Simulation summary

SevenNet-0 (machine-learned potential) gives MnCo4Fe (#191) (-2.4% uniaxial strain parallel to [0001]) an atomic volume of 11.0 A^3/atom. rigid-ion Morse (force field) predicts that BaGe2O5 (C2/c) has an atomic volume of 13.1 A^3/atom. LDA predicts that InB3Sb2As2 (Cm) has an atomic volume of 18.4 A^3/atom. SCAN gives Nb2CoAl8 (P4/mmm) an atomic volume of 15.3 A^3/atom. r2SCAN+SOC gives Al2Ru (#70) ((100) in-plane biaxial strain of -0.5%) an atomic volume of 13.6 A^3/atom. PBEsol predicts that Fe2ErSi2 (#139) ((001) in-plane biaxial strain of +2%) has an atomic volume of 14.6 A^3/atom. SevenNet-0 (machine-learned potential) gives Al2In3P2Sb3 (#160) an atomic volume of 29.9 A^3/atom. r2SCAN predicts that Li4OBr2 (#139) has an atomic volume of 15.0 A^3/atom. vdW-DF3-opt2 predicts that SnTi2GeO8 (#65) has an atomic volume of 10.7 A^3/atom. PET-OMAD-S (machine-learned potential) gives monoclinic WO3 (#14) (P = 5 GPa) an atomic volume of 12.2 A^3/atom. Measurements on WO3 (P21/c) at ambient pressure find a volume of 13.22 Å³/atom (diffraction). PET-OMAD-S (machine-learned potential) predicts that InGeSb (#166) has an atomic volume of 30.8 A^3/atom. r2SCAN+SOC predicts that Pd2Lu2Si (#71) has an atomic volume of 19.0 A^3/atom. r2SCAN predicts that B3NP2 (#44) has an atomic volume of 9.6 A^3/atom. GFN1-xTB (tight binding) gives 2H-NbS2 (#194) ((0001) in-plane biaxial strain of -1.2%) (remark: doubtful: it relaxed to a cell whose proportions differ from the given one's by over 8%) an atomic volume of 15.3 A^3/atom. PBEsol predicts that La4O (#221) ((110) in-plane biaxial strain of -1.6%) has an atomic volume of 25.9 A^3/atom. LDA gives ZrCaSi2O7 (#5) an atomic volume of 12.0 A^3/atom. Experimentally, it has a volume of 12.38 Å³/atom (diffraction). SOGGA gives V2Ta2CN (#156) an atomic volume of 12.0 A^3/atom. optPBE-vdW predicts that InZnNi2Pt2Sc2 (#115) has an atomic volume of 16.2 A^3/atom. PBEsol gives Mo2SrSi2C (#123) an atomic volume of 16.2 A^3/atom. r2SCAN gives CuBiO4 (#65) ((001) in-plane biaxial strain of -1%) an atomic volume of 11.5 A^3/atom. r2SCAN gives CuAuCaSi2 (#22) an atomic volume of 17.5 A^3/atom. AM05 gives SnNi3 (#139) an atomic volume of 12.4 A^3/atom. Experimentally, SnNi3 (Fm-3m) has a volume of 13.37 Å³/atom (diffraction). r2SCAN predicts that GaKS3 (#36) has an atomic volume of 26.5 A^3/atom. HSE06 predicts that Ga2CdSiAs4 (#121) has an atomic volume of 23.5 A^3/atom. r2SCAN+rVV10 gives AlHg2AgTe4 (#121) (P = 3 GPa) an atomic volume of 30.7 A^3/atom. r2SCAN+SOC predicts that SnHgAg2S4 (#121) (-1% uniaxial strain parallel to [001]) has an atomic volume of 24.6 A^3/atom. HSE06+D3 predicts that RhBr3 (#12) (P = 2 GPa) has an atomic volume of 24.5 A^3/atom. HISS predicts that AlB4P5 (#160) has an atomic volume of 13.0 A^3/atom. PBEsol gives Li2SnGeSe2S2 (Fmm2) an atomic volume of 21.0 A^3/atom. WC predicts that ScLaCN2O2 (#156) has an atomic volume of 14.0 A^3/atom. PET-OMat-S (machine-learned potential) gives Zr6Mo2TiN3 (#12) an atomic volume of 16.8 A^3/atom. SevenNet-l3i5 (machine-learned potential) predicts that PbCdBr6 (#148) has an atomic volume of 32.2 A^3/atom.